First-principles data

| Formula | Symmetry | System | Method | Result | lab value |
|---|---|---|---|---|---|
| CrSeI | I4<sub>1</sub>md, #109 | - | r2SCAN+rVV10 fit to orders, Monte Carlo | Curie point from a fit to magnetic orderings 286 K | - |
| TiSb<sub>2</sub> (titanium diantimonide) | I4/mcm, #140 | - | r²SCAN | crystallographic density D<sub>x</sub> 7.44 g/cc; atomization energy per atom 3.68 eV atom⁻¹; DOS at the Fermi level 0.178 per eV per atom | - |
| Mn<sub>3</sub>Pd(01-12) surface | R-3m, #166 | - | r²SCAN | specific surface energy 1.5 J m⁻² | - |
| AgMg2InS4 | Cm | - | HSE06 | calculated minimum direct band gap 1.72 eV | - |
| CuFe<sub>2</sub>SnC<sub>2</sub>O<sub>4</sub>F<sub>12</sub> | C2/c, #15 | transition: Curie | HSE06 fit to orders | Weiss temperature θ from exchange constants fitted to HSE06 spin-configuration energies -197 K | - |
| YCu<sub>3</sub>O<sub>6</sub> | P-3m1, #164 | - | r²SCAN | formation energy from the elements -1.4 eV atom⁻¹ | - |
| PdGeO<sub>4</sub>(110) surface | Cmmm, #65 | - | r²SCAN | specific surface energy 1.5 J m⁻² | - |
| rhombohedral lithium titanium phosphate | - | - | r²SCAN | formation energy from the elements -2.8 eV atom⁻¹ | - |
| Mg<sub>3</sub>VO<sub>4</sub> | I4<sub>1</sub>32, #214 | - | r2SCAN+U | crystallographic density D<sub>x</sub> 4.11 g/cc; energy relative to competing phases 0 meV/atom | - |
| LiGdHfO<sub>4</sub> | Pnma, #62 | - | r²SCAN | formation energy from the elements -3.4 eV atom⁻¹ | - |
| SrMnF<sub>6</sub>(01-12) surface | R-3, #148 | - | r2SCAN+U | specific surface energy 0.3 J m⁻² | - |
| Li<sub>2</sub>VMo<sub>3</sub>N<sub>6</sub>(0001) surface | P6<sub>3</sub>/mcm, #193 | - | r²SCAN | electron work function 2.6 eV | - |
| ScZr<sub>3</sub>N<sub>5</sub> | Cm, #8 | non-spin-polarized | r²SCAN | volume per atom 13 Å³ per atom | - |
| Tl<sub>2</sub>OsCOBr<sub>2</sub>F<sub>3</sub> | P2<sub>1</sub>/c, #14 | - | HSE06 | calculated energy gap 2.3 eV | - |
| CaMn<sub>3</sub>Pd<sub>2</sub> | P6/mmm, #191 | - | r²SCAN | bulk modulus K 77 GPa | - |
| Rb2HfW3O12 | R-3m | (21-31) surface | r2SCAN+rVV10 | specific surface energy 0.8 J m⁻² | - |
| MgFe<sub>2</sub>Al<sub>2</sub>HfV<sub>2</sub>O<sub>12</sub> | P1, #1 | - | r2SCAN+U | crystallographic density D<sub>x</sub> 5.46 g/cc; energy relative to competing phases 65 meV/atom | - |
| Cu<sub>2</sub>Be<sub>2</sub>O<sub>5</sub> | P2<sub>1</sub>, #4 | - | r²SCAN | volume per atom 9 Å³ per atom | - |
| WO<sub>3</sub>(N<sub>2</sub>O<sub>4</sub>) | P1, #1 | - | r2SCAN+rVV10 | magnetic moment per atom 0.0 μB/atom | - |
| WNi<sub>2</sub>B<sub>2</sub> | C2/m, #12 | - | GGA-PBEsol | magnetic moment per atom 0.0 μB/atom | - |
| SrCuO | P4/nmm, #129 | - | r²SCAN | crystallographic density D<sub>x</sub> 5.96 g/cc; energy relative to competing phases 59 meV/atom; atomization energy per atom 4.77 eV atom⁻¹; DOS at the Fermi level 0.12 per eV per atom | - |
| rhombohedral BiAlO3 | R3c | - | r²SCAN | calculated minimum direct band gap 3.50 eV | - |
| Pb<sub>2</sub>RuO<sub>4</sub> | P4<sub>2</sub>/mbc, #135 | - | r²SCAN | formation energy from the elements -1.2 eV atom⁻¹ | - |
| La<sub>2</sub>CuGaO<sub>6</sub> | R32, #155 | - | r2SCAN+U | crystallographic density D<sub>x</sub> 7.20 g/cc; energy relative to competing phases 20 meV/atom | - |
| RhInSb2 | Cmce | - | r2SCAN+rVV10 | crystallographic density D<sub>x</sub> 8.47 g/cc; energy relative to competing phases 118 meV/atom; atomization energy per atom 3.82 eV atom⁻¹; DOS at the Fermi level 0.26 per eV per atom | - |
| Sr<sub>2</sub>Lu<sub>2</sub>O<sub>5</sub> | Cmcm, #63 | - | r²SCAN | formation energy from the elements -3.4 eV atom⁻¹ | - |
| MgFeTe<sub>2</sub> | P-3m1, #164 | - | r²SCAN | bulk modulus K 55 GPa | - |
| CaAuBi | P63/mmc | - | r2SCAN+rVV10 | volume per atom 27 Å³ per atom | CaAuBi (F-43m): volume 26.80 Å³/atom (diffraction) |
| NaY<sub>2</sub>RuO<sub>6</sub> | P2<sub>1</sub>/c, #14 | double counting: following, bands: pbesol, kelvin: 600 | PBEsol+DMFT at 600 K | smaller of the magnetic-ion shares of the valence and conduction band edge states in DMFT, taken as 0 when no gap exists or a wide band sets it 50 % | - |
| Sr<sub>3</sub>NiZn<sub>2</sub>Sb<sub>4</sub> | Cm, #8 | - | r²SCAN | magnetic moment per atom 0.0 μB/atom | - |
| SnWSe5 | P63mc | - | r2SCAN+rVV10 | volume per atom 25 Å³ per atom | - |
| Ag<sub>4</sub>RuO<sub>5</sub> | P-1, #2 | - | r²SCAN | volume per atom 14 Å³ per atom | - |